We ran PBEsol on Cu1 O2 Ti1 (space group R-3m) and found that its lattice constant a is 2.914 Å, its lattice constant c is 17.88 Å, its density is 5.434 g/cm³ and its mean distance to the nearest neighbour is 1.900 Å. We ran PBE on MgO (space group Fm-3m) (+1.5% uniaxial strain along [111]) and found that its lattice constant a is 4.269 Å, its density is 3.441 g/cm³, its mean distance to the nearest neighbour is 2.135 Å, its shortest distance from Mg to its first shell of neighbours is 2.135 Å, its longest distance from Mg to its first shell of neighbours is 2.135 Å and its mean transverse strain is -0.198 %. In the lab, unstrained MgO (periclase, Fm-3m) shows a = 4.2 Å (fully sintered) and a density of 3.58 g/cm³ (298 K). We ran PBEsol on ScAlO3 (space group R3m) (+1% uniaxial strain along [11-20]) and found that its lattice constant a is 3.206 Å, its lattice constant c is 17.41 Å, its density is 3.831 g/cm³, its mean distance to the nearest neighbour is 1.910 Å, its shortest distance from Al to its first shell of neighbours is 1.856 Å and its longest distance from Al to its first shell of neighbours is 1.899 Å. When unstrained ScAlO3 (perovskite, Pnma) is measured, the density is 4.28 g/cm³. We ran PBE on Fe (space group I4/mmm) (biaxially strained by +2% in the (001) plane) and found that its lattice constant a is 2.467 Å, its lattice constant c is 3.623 Å, its density is 8.410 g/cm³, its mean distance to the nearest neighbour is 2.467 Å, its shortest distance from Fe to its first shell of neighbours is 2.467 Å and its longest distance from Fe to its first shell of neighbours is 2.515 Å. Measurements on unstrained Fe (cubic) find a density of 7.86 g/cm³ (293 K). We ran PBE on Nb1 Sc2 Se6 Ta1 (space group R3) (biaxially strained by +2% in the (0001) plane) and found that its lattice constant a is 6.447 Å, its lattice constant c is 19.27 Å, its density is 6.016 g/cm³, its mean distance to the nearest neighbour is 2.666 Å, its shortest distance from Ta to its first shell of neighbours is 2.654 Å and its longest distance from Ta to its first shell of neighbours is 2.658 Å. We ran PBEsol on CoCuIn2 (space group P-6m2) (at 3 GPa) and found that its lattice constant a is 2.997 Å, its lattice constant c is 8.146 Å, its density is 9.227 g/cm³, its mean distance to the nearest neighbour is 2.645 Å, its shortest distance from Cu to its first shell of neighbours is 2.729 Å and its longest distance from Cu to its first shell of neighbours is 2.997 Å. When Li2 Nb1 O6 Ta1 (space group R-3) is calculated with LDA, the lattice constant a is 5.108 Å, the lattice constant c is 13.66 Å, the density is 6.194 g/cm³ and the mean distance to the nearest neighbour is 1.956 Å. When Cu3 Gd1 In3 (space group Pmmn) is calculated with PBE+U, the lattice constant a is 4.356 Å, the lattice constant b is 7.323 Å and the lattice constant c is 8.719 Å. When RuAs (space group Pnma) is calculated with r2SCAN, the lattice constant a is 5.700 Å, the lattice constant b is 3.372 Å, the lattice constant c is 6.335 Å, the density is 9.602 g/cm³, the mean distance to the nearest neighbour is 2.453 Å and the shortest distance from As to its first shell of neighbours is 2.453 Å. Measurements on it find a = 5.724, b = 3.328, c = 6.323 Å (orthorhombic Pnma, metallic phase, single crystal, 293 K, Pnma setting, single-crystal X-ray diffraction, on the paper's own axes). We ran PBEsol on B2 Fe1 Ni3 (space group Fmm2) (remark: not the ground state) and found that its lattice constant a is 4.169 Å, its lattice constant b is 7.030 Å, its lattice constant c is 6.993 Å, its density is 8.218 g/cm³, its mean distance to the nearest neighbour is 2.107 Å and its shortest distance from B to its first shell of neighbours is 2.084 Å. When In1 N7 Sc3 Y3 (space group R3m) is calculated with PBE, the lattice constant a is 3.347 Å, the lattice constant c is 56.73 Å, the density is 5.562 g/cm³, the mean distance to the nearest neighbour is 2.342 Å, the shortest distance from In to its first shell of neighbours is 2.363 Å and the longest distance from In to its first shell of neighbours is 2.363 Å. We ran PBE+U on Ca1 Mn2 O6 Y1 (space group Pmn2_1) and found that its lattice constant a is 7.540 Å, its lattice constant b is 5.557 Å and its lattice constant c is 5.348 Å. We ran PBE on Cd2 S3 Zn1 (space group I-4m2) and found that its lattice constant a is 4.052 Å, its lattice constant c is 17.43 Å, its density is 4.485 g/cm³, its mean distance to the nearest neighbour is 2.468 Å, its shortest distance from Cd to its first shell of neighbours is 2.546 Å and its longest distance from Cd to its first shell of neighbours is 2.550 Å. We ran PBE on Cu1 Sc1 Te2 (space group P3m1) (ε_[11-20] = -1%, uniaxial) and found that its lattice constant a is 4.236 Å, its lattice constant c is 6.813 Å, its density is 5.744 g/cm³, its mean distance to the nearest neighbour is 2.665 Å, its shortest distance from Sc to its first shell of neighbours is 2.907 Å and its longest distance from Sc to its first shell of neighbours is 3.026 Å. We ran PBE on Hf1 O8 Ti3 (space group C2/m) and found that its lattice constant a is 9.377 Å, its lattice constant b is 6.080 Å, its lattice constant c is 4.707 Å, its density is 5.569 g/cm³, its mean distance to the nearest neighbour is 1.974 Å and its β of the conventional cell is 90.42 °. We ran PBEsol on Ge1 Ru2 Si1 (space group P2_1) (biaxially strained by -2% in the (001) plane) and found that its lattice constant a is 4.657 Å, its lattice constant b is 4.665 Å, its lattice constant c is 4.886 Å, its density is 9.476 g/cm³, its mean distance to the nearest neighbour is 2.396 Å and its shortest distance from Ge to its first shell of neighbours is 2.415 Å. When Hf2 O10 Zr3 (space group I4/mmm) is calculated with PBE, the lattice constant a is 3.606 Å, the lattice constant c is 25.50 Å, the density is 7.919 g/cm³, the mean distance to the nearest neighbour is 2.205 Å, the shortest distance from Hf to its first shell of neighbours is 2.201 Å and the longest distance from Hf to its first shell of neighbours is 2.201 Å. When C1 N1 Ta1 V1 (space group Pmm2) (external pressure of 4 GPa) is calculated with PBE, the lattice constant a is 2.776 Å, the lattice constant b is 2.903 Å, the lattice constant c is 4.983 Å, the density is 10.66 g/cm³ and the mean distance to the nearest neighbour is 2.159 Å. We ran PBEsol on 4H-BaSrMn2O6 (biaxially strained by +3% in the (0001) plane) (remark: not the ground state) and found that its lattice constant a is 5.714 Å, its lattice constant c is 8.973 Å, its density is 5.639 g/cm³, its mean distance to the nearest neighbour is 2.096 Å, its shortest distance from O to its first shell of neighbours is 1.906 Å and its longest distance from O to its first shell of neighbours is 1.927 Å. We ran PBE+U on Ag1 Mn1 O8 W2 (space group C2/c) and found that its lattice constant a is 9.816 Å, its lattice constant b is 11.96 Å, its lattice constant c is 5.119 Å and its β of the conventional cell is 92.60 °. When Nb1 Pt2 S2 Te4 (space group P3m1) (biaxially strained by +1% in the (0001) plane) is calculated with PBE+D3(BJ), the lattice constant a is 3.833 Å, the lattice constant c is 16.03 Å, the density is 8.611 g/cm³, the mean distance to the nearest neighbour is 2.613 Å, the shortest distance from S to its first shell of neighbours is 2.497 Å and the longest distance from S to its first shell of neighbours is 2.540 Å. When Ge2 Pt1 (space group Pnnm) is calculated with PBE, the lattice constant a is 5.830 Å, the lattice constant b is 6.281 Å, the lattice constant c is 2.980 Å, the density is 10.36 g/cm³, the mean distance to the nearest neighbour is 2.532 Å and the shortest distance from Pt to its first shell of neighbours is 2.532 Å. Experiment gives it a = 5.779, b = 6.197, c = 2.914 Å (diffraction, on the paper's own axes). We ran PBE+U on Bi2Cr2O7 (space group Fd-3m) and found that its lattice constant a is 10.67 Å. When Ga1 N5 Sc2 Y2 (space group R3m) is calculated with PBEsol, the lattice constant a is 3.262 Å, the lattice constant c is 39.22 Å, the density is 5.615 g/cm³, the mean distance to the nearest neighbour is 2.267 Å, the shortest distance from N to its first shell of neighbours is 2.201 Å and the longest distance from N to its first shell of neighbours is 2.377 Å.